## tetragonal Fe-Pt-Pd compound Fe₂PtPd (P4/mmm), biaxially strained by -1% in the (100) plane
PBEsol results
N(E) within ~0.2 eV of EF: 0.620 states/eV per atom
mean Fermi velocity ⟨vF⟩: 4.289 10⁵ m/s
electron spin polarization in an energy window around EF: -50.89 %
maximum site-projected spin moment: 2.907 μB
E_strain: 2.816 meV atom⁻¹
mean in-plane stress (negative in compression): -3.047 GPa

## Hg₂ClBr₃, 2D sheet
r2SCAN results
VBM depth below vacuum: 7.65 eV

## tetragonal LaOBiS₂, ε_[110] = -0.75%, uniaxial
PBE+D3(BJ) results
cell length a: 4.007 Å
lattice constant c: 13.96 Å
theoretical density: 6.340 g cm⁻³
⟨dNN⟩: 2.516 Å
min. S–1NN distance: 2.502 Å
longest S bond length in the first coordination shell: 2.863 Å
experimental value: unstrained LaOBiS2 (tetragonal layered, CeOBiS2 type, P4/nmm): a = 4.065, c = 13.861 Å (300 K, synchrotron powder XRD)

## gamma-TiAl (P4/mmm)
PBEsol results
lowest zone-centre optic mode frequency (negative when imaginary): 271.6 1/cm

## orthorhombic iron gallium aluminum oxide FeGaAlO₄ (Imma)
r2SCAN results
magnetic moment per atom: 0.00 μ_B/atom

## orthorhombic CsCdI₂Br (Fmmm)
PBEsol results
remark: doubtful
hole conductivity effective mass (directional harmonic mean): 1.177 mₑ

## rock-salt tin monotelluride
LDA results
bulk modulus: 52 GPa
experimental value: bulk modulus = 43.5 GPa (cubic, 300 K)

## monoclinic indium gallium aluminum nitride InGaAl₂N₄ (Pm), biaxially strained by +2% in the (001) plane
GLLB-SC results
calculated band gap: 2.75 eV

## Y2AlVO7 (Cm)
HSE06 results
calculated lowest direct band-gap energy E_dir: 4.444 eV

## indium aluminum gallium selenide In₃Al₂GaSe₆, 2D sheet, ε_biax = +2.25% in plane
WC results
calculated lowest direct band-gap energy E_dir: 1.621 eV

## rhombohedral lead ruthenium phosphide PbRuP₂ (R3m)
PBE results
remark: doubtful: it includes the strain energy of another functional's geometry
formation enthalpy: 0.09 eV/atom

## trigonal magnesium cadmium zinc oxide MgCd₂ZnO₄ (P3m1), biaxially strained by -1.5% in the (112̄0) plane
AM05 results
electron effective mass m*: 0.12 mₑ

## triclinic calcium hafnium nitride Ca₄HfN₄ (P1̄), biaxially strained by -2% in the (100) plane
PET-OMat-S (machine-learned potential) results
E_strain: 6.709 meV atom⁻¹
mean in-plane stress (negative in compression): -3.171 GPa

## Pb8Cd2S5Te5 (Cm), -2% uniaxial strain along [100]
PBE results
volume per atom: 30.8 Å3/atom

## BaSrTi2O6 (Pm), -1.2% biaxial strain in the (001) plane
PBEsol results
electron effective mass m*: 0.72 mₑ

## monoclinic Ta-V-Mn compound Ta₂VMn (P2/m), biaxially strained by +1% in the (001) plane
LDA results
volume per atom: 14.5 Å3/atom